DFT results

We ran r2SCAN+D3(BJ) on C₄H₅N₃O₂ (space group P1) (at 8 GPa) and found that its calculated lowest direct bandgap is 2.046 eV.
When SrBi₂O₄ (space group C2/m) (-1% biaxial strain in the (100) plane) is calculated with rev-vdW-DF2, the calculated lowest direct bandgap is 2.635 eV.
When YCl₃ (space group Pmmn) is calculated with HSE06+D3, the calculated lowest direct bandgap is 5.144 eV and the median optical transition energy E_med is 10.35 eV.
When Si₃As₄ (space group P4̄3m) (-4.5% uniaxial strain along [111], other dimensions held) is calculated with LDA, the calculated lowest direct bandgap is 0.300 eV.
We ran rev-vdW-DF2 on C₃S₂ (space group Cmce) and found that its calculated lowest direct bandgap is 1.775 eV.
When CdGaAlSe₃Te (space group P1) is calculated with HSE, the calculated lowest direct bandgap is 2.544 eV, the G_Hill is 19.39 GPa, the Poisson's ratio (Hill) is 0.310, the longitudinal acoustic velocity (polycrystalline average) is 3.795 km/s, the transverse wave speed cT in a polycrystalline solid is 1.992 km/s and the θD from elastic constants is 218.8 K.
When AlSbSe (space group Cm) (on the lattice of InSbSe) is calculated with TM, the calculated lowest direct bandgap is 1.491 eV.
When Li₂SnF₆ (space group P3̄1m) is calculated with r2SCAN0, the calculated lowest direct bandgap is 8.969 eV.
As measured, unstrained SiO2 (P42/mnm) has an optical gap of 8.75 eV (single crystal, 290 K, optical absorption threshold). We ran HSE on orthorhombic tridymite (SiO₂) (space group C222₁) (+1% uniaxial strain along [100]) and found that its calculated lowest direct bandgap is 7.379 eV.
We ran SCAN+rVV10 on ScAgHfSe4 (space group Imma) and found that its calculated lowest direct bandgap is 0.588 eV.
When Rb₂ZnS₂ (space group Ibam) is calculated with HSE, the calculated lowest direct bandgap is 3.676 eV.
When C₆H₁₄N₂Te₁₀ (space group P1̄) is calculated with PBEsol+D3, the calculated lowest direct bandgap is 0.863 eV.
As measured, unstrained Se (P3221) has a smallest direct gap of 1.95 eV (at an unstated temperature). We ran LDA on Se (space group C222₁) (+1% uniaxial strain along [100]) and found that its calculated lowest direct bandgap is 1.181 eV.
We ran DD-PBE0 on C18H10F6 (space group P-1) (at 2 GPa) and found that its calculated lowest direct bandgap is 2.406 eV.
In the lab, SnSe (Pnma) shows a hole mass of 0.35 m_e (photoemission). In the lab, SnSe (orthorhombic (GeS-type, Pnma)) shows a smallest direct gap of 1.07 eV (single crystal, 20 K, photoreflectance). We ran M06-SX on SnSe (space group P21/m) and found that its calculated lowest direct bandgap is 1.279 eV and its mh* (harmonic average over directions) is 0.159 m₀.
When ZnSiO₃ (space group Pnma) is calculated with GGA-PBEsol, the calculated lowest direct bandgap is 3.725 eV.
We ran M05 on BaB₂O₃F₂ (space group P31m) and found that its calculated lowest direct bandgap is 10.50 eV.
We ran HSE on Co2ClI5 (space group Amm2) (on the lattice of V2ClI5) and found that its calculated lowest direct bandgap is 1.548 eV.
When Bi2SSe2 (space group R3m) is calculated with HSE06+D3(BJ), the calculated lowest direct bandgap is 0.927 eV.
When Na₃AlF₆ (space group I4/mmm) (at 10 GPa) is calculated with DD-PBE0, the calculated lowest direct bandgap is 12.10 eV.
We ran HSE on PbFBr (space group C2/m) and found that its calculated lowest direct bandgap is 4.267 eV.
When Ca2ScNbO6 (space group Fm-3m) is calculated with HSE, the calculated lowest direct bandgap is 4.342 eV.
When InGaCdO₄ (space group R3m) (on the lattice of InGaZnO4) is calculated with GGA-PBEsol, the calculated lowest direct bandgap is 1.033 eV.
We ran HSE on Cu₂HPSe₄ (space group P1) and found that its calculated lowest direct bandgap is 1.683 eV.